First-principles data

When wurtzite indium(III) arsenide [#186] is calculated with hybrid DFT (HSE06), the calculated minimum direct band gap is 0.476 eV. Experimentally, InAs (wurtzite, P63mc) has a band gap of 0.48 eV (nanostructure, 10 K, polarized photocurrent spectroscopy).

When ordered Si<sub>0.25</sub>Ge<sub>0.75</sub> [#63] is calculated with hybrid DFT (HSE06), the calculated minimum direct band gap is 0.763 eV.

We ran GLLB-SC on wurtzite magnesium telluride (started as Cmc21) and found that its calculated minimum direct band gap is 4.431 eV. When MgTe (P63mc) is measured, the band gap is 3.49 eV (β, wurtzite, direct).

When a sheet of BiTeI (+1% biaxial strain in its plane) is calculated with HSE03, the calculated minimum direct band gap is 2.325 eV.

When TiSnS<sub>4</sub> [#164] (+2.4% biaxial strain in the (0001) plane) is calculated with hybrid DFT (HSE06) (remark: doubtful: the step to a band edge, which was taken from another method's bands, may not hold here), the calculated minimum direct band gap is 1.139 eV.

When Na2TaNbO6 [R3] (+1.5% biaxial strain in the (0001) plane, other dimensions held) is calculated with PBE0@PBE, the calculated minimum direct band gap is 6.878 eV.

When chalcopyrite CdSiAs2 [I-42d] (+1.5% biaxial strain in the (001) plane) is calculated with B3LYP, the calculated minimum direct band gap is 1.286 eV. As measured, unstrained CdSiAs2 (chalcopyrite, I-42d) has a band gap of 1.55 eV (at Γ).

When α-trisilicon tetranitride is calculated with DFT (LDA), the calculated minimum direct band gap is 4.556 eV. As measured, Si3N4 (P31c) has an optical gap of 5.6 eV (powder, diffuse reflectance edge).

When rhombohedral AgBiSe2 [R-3m] (+1.6% biaxial strain in the (10-10) plane) is calculated with hybrid DFT (HSE06), the calculated minimum direct band gap is 1.357 eV.

We ran GW (G0W0@PBE) on 2H-carborundum (at 15 GPa) and found that its calculated minimum direct band gap is 5.112 eV. Experiment gives SiC (cubic, F-43m) at ambient pressure a smallest direct gap of 6.0 eV (300 K).

When rhombohedral Ba<sub>2</sub>BiSbO<sub>6</sub> is calculated with GLLB-SC, the calculated minimum direct band gap is 4.303 eV.

When ordered Hf<sub>0.25</sub>Zr<sub>0.75</sub>O<sub>2</sub> [#115] (-3% uniaxial strain along [110]) is calculated with revPBE, the calculated minimum direct band gap is 4.140 eV.